{"formula": "Ba2Au2In", "sg": "Immm", "xc": "PBEsol", "formation energy from the elements [eV/atom]": -0.6}
{"formula": "monoclinic Sr2CaMgPb2", "sg": "P21/c", "case": "2 + 2 superlattice", "xc": "HSE06", "remark": "doubtful: the k-mesh, or the interpolation on it, may be too coarse", "theoretical Eg [eV]": 0.4}
{"formula": "Ba4Sb2Sn2AsP", "sg": "P-1", "case": "2 + 2 superlattice", "xc": "HSE06", "remark": "doubtful: the gap is so narrow that the bands may be crossed or inverted", "theoretical Eg [eV]": 0.1}
{"formula": "orthorhombic NbVC2", "sg": "Pmmm", "case": "3 + 3 superlattice", "xc": "SevenNet-l3i5 (machine-learned potential)", "formation energy from the elements [eV/atom]": -0.5}
{"formula": "tetragonal LaAg2AlIn", "sg": "P4/mmm", "case": "2 + 2 superlattice", "xc": "r²SCAN", "near-Fermi-level density of states (DOS, window half-width ≈ 0.4 eV) [states/eV per atom]": 0.582}
{"formula": "MnVRh2", "sg": "P4/mmm", "case": "1 + 1 superlattice", "xc": "BLYP", "remark": "not the ground state", "near-Fermi-level density of states (DOS, window half-width ≈ 0.4 eV) [states/eV per atom]": 1.156, "spin polarization near the Fermi level [%]": 3.05, "maximum local spin moment [Bohr magnetons]": 3.213}
{"formula": "tetragonal CaCoSn", "sg": "P4/nmm", "xc": "PBEsol+SOC", "magnetic moment per atom [μB per atom]": 0.2}
{"formula": "monoclinic TiSnO4", "sg": "P2/c", "case": "1 + 1 superlattice", "xc": "PBEsol", "photon energy at which the absorption coefficient reaches 10 μm⁻¹ [eV]": 3.142, "optical reflectance for 589 nm light [%]": 20.47, "extinction coefficient k at 589 nm": 0.000, "index of refraction n for 193 nm light": 2.141, "extinction coefficient k at 193 nm": 1.103}
{"formula": "CsNiCl3-type cesium cadmium tribromide", "xc": "r2SCAN+rVV10", "mean atomic volume [Å^3/atom]": 34, "measured": "CsCdBr3 (P63mc): volume = 34.87 Å³/atom (293 K, diffraction)"}
{"formula": "ZrTiNi2Pd2", "sg": "Cmmm", "case": "1 + 1 superlattice", "xc": "TM", "near-Fermi-level density of states (DOS, window half-width ≈ 0.4 eV) [states/eV per atom]": 0.779}
{"formula": "monoclinic ScInTeSe", "sg": "Pm", "case": "2 + 2 superlattice", "xc": "PBEsol", "mean atomic volume [Å^3/atom]": 29}
{"formula": "cubic VRu2Zn", "sg": "Fm-3m", "xc": "PBEsol", "formation energy from the elements [eV/atom]": -0.2}
{"formula": "tetragonal ordered Hf0.5Ti0.5V3", "sg": "P4mm", "case": "1 + 1 superlattice", "xc": "HSE06", "theoretical Eg [eV]": 0.0}
{"formula": "cubic CsKRuI6", "sg": "F-43m", "case": "1 + 1 superlattice", "xc": "WC", "magnetic moment per atom [μB per atom]": 0.2}
{"formula": "orthorhombic ordered TlAlPSb0.5As0.5", "sg": "Pmm2", "case": "1 + 1 superlattice", "xc": "MS1", "mean atomic volume [Å^3/atom]": 27}
{"formula": "orthorhombic ordered Fe3Al0.5Ga0.5", "sg": "Pmmm", "case": "3 + 3 superlattice", "xc": "HSE06", "theoretical Eg [eV]": 0.0}
{"formula": "tetragonal Ba2MgCu3P4", "sg": "P-4m2", "xc": "PBEsol", "mean atomic volume [Å^3/atom]": 18}
{"formula": "LaAg2AlPb", "sg": "I4mm", "case": "1 + 1 superlattice", "xc": "r²SCAN", "near-Fermi-level density of states (DOS, window half-width ≈ 0.4 eV) [states/eV per atom]": 0.380}
{"formula": "rhombohedral ordered Cs0.5Rb0.5BrCl2", "sg": "R-3m", "case": "2 + 2 superlattice", "xc": "HSE06", "mass per unit volume [g/cm^3]": 3.192, "average nearest-neighbor distance [angstrom]": 2.661, "lattice parameter along the a axis [angstrom]": 6.295, "lattice parameter c [angstrom]": 47.30, "mean bond length at the Rb site for 8-fold coordination [angstrom]": 3.622, "mean bond length at the Cs site for 8-fold coordination [angstrom]": 3.630}
{"formula": "orthorhombic MoPdPt", "sg": "Cmmm", "case": "1 + 1 superlattice", "xc": "r²SCAN", "mass per unit volume [g/cm^3]": 14.60, "average nearest-neighbor distance [angstrom]": 2.733, "lattice parameter along the a axis [angstrom]": 3.890, "b-axis length [angstrom]": 11.93, "lattice parameter c [angstrom]": 3.897, "mean bond length at the Pd site for 12-fold coordination [angstrom]": 2.788}
{"formula": "orthorhombic MnFeIr4Co2", "sg": "Pmmm", "case": "2 + 2 superlattice", "xc": "PBEsol", "remark": "not the ground state; doubtful", "magnetic moment per atom [μB per atom]": 0.6}
{"formula": "CaF2-type platinum dialuminide", "xc": "PBEsol", "near-Fermi-level density of states (DOS, window half-width ≈ 0.4 eV) [states/eV per atom]": 0.393, "G_VRH [GPa]": 41.62, "Young's modulus (Voigt–Reuss–Hill average) [GPa]": 113.5, "elastic stiffness c11 [GPa]": 185.8, "elastic stiffness c12 [GPa]": 115.6, "elastic stiffness c44 [GPa]": 46.63}
{"formula": "MnSeTe", "case": "sheet", "xc": "PBEsol", "magnetic moment per atom [μB per atom]": 1.0}
{"formula": "orthorhombic ordered Sn3Te0.5Se0.5", "sg": "Pmm2", "case": "2 + 2 superlattice", "xc": "SevenNet-0 (machine-learned potential)", "mean atomic volume [Å^3/atom]": 30}
{"formula": "CoNi", "sg": "P4/nmm", "case": "2 + 2 superlattice", "xc": "PBEsol", "mass per unit volume [g/cm^3]": 9.439, "average nearest-neighbor distance [angstrom]": 2.439, "lattice parameter along the a axis [angstrom]": 2.439, "lattice parameter c [angstrom]": 6.958, "mean bond length at the Ni site for 12-fold coordination [angstrom]": 2.451, "mean bond length at the Co site for 12-fold coordination [angstrom]": 2.441}
{"formula": "monoclinic K2CAs2", "sg": "C2/m", "xc": "PBEsol", "formation energy from the elements [eV/atom]": 0.1}
{"formula": "NbWS4", "sg": "R-3m", "case": "2 + 2 superlattice", "xc": "r2SCAN+D3(BJ)", "mean atomic volume [Å^3/atom]": 19}
{"formula": "rhombohedral ordered Na0.5Li0.5TaO3", "sg": "R3", "case": "1 + 1 superlattice", "xc": "PBEsol", "static relative permittivity": 48}
{"formula": "cubic ZrCd6", "sg": "Fm-3m", "xc": "PET-MAD-S 1.6 (machine-learned potential)", "ν (Hill average)": 0.361, "vL (polycrystal) [km s⁻¹]": 3.074, "polycrystalline transverse sound velocity [km s⁻¹]": 1.433, "elastic-constant Debye temperature TD [K]": 166.5}
{"formula": "tetragonal TiNb2Cd", "sg": "P42/mmc", "xc": "r²SCAN", "lattice parameter along the a axis [angstrom]": 5.221, "lattice parameter c [angstrom]": 5.329, "mass per unit volume [g/cm^3]": 7.913, "average nearest-neighbor distance [angstrom]": 2.680, "mean bond length at the Ti site for 14-fold coordination [angstrom]": 3.046}
{"formula": "monoclinic CuAuAgIn", "sg": "P21/m", "case": "2 + 2 superlattice", "xc": "PET-OMAD-S (machine-learned potential)", "formation energy from the elements [eV/atom]": -0.1}
{"formula": "orthorhombic Hf4Co2NiPd", "sg": "Pmm2", "case": "2 + 2 superlattice", "xc": "PET-OMat-S (machine-learned potential)", "mean atomic volume [Å^3/atom]": 17}